Simulation summary

DFT-PBEsol gives a neutral Ge-on-Ni antisite in RuNiGe4 (R-3m) (24-atom cell) a density of states within about 0.4 eV of the Fermi level of 0.455 states/eV per atom.
MS2 gives the rock-salt PbTe (110) surface (Fm3̄m) (film thickness 11.6 Å) an electron affinity of 4.32 eV. When PbTe (Fm-3m) is measured, the electron affinity is 4.7 eV.
DFT-PBE predicts that the hexagonal ordered FeSe₀.₅Te₀.₅ (112̄0) surface (P6̄m2) (film thickness 7.8 Å) has a net magnetic moment of 0.79 μB per atom.
DFT-PBEsol gives cubic NbC (F4̄3m) a volume of 13.8 Å³ per atom. When NbC (Fm-3m) is measured, the volume is 11.16 Å³/atom (diffraction).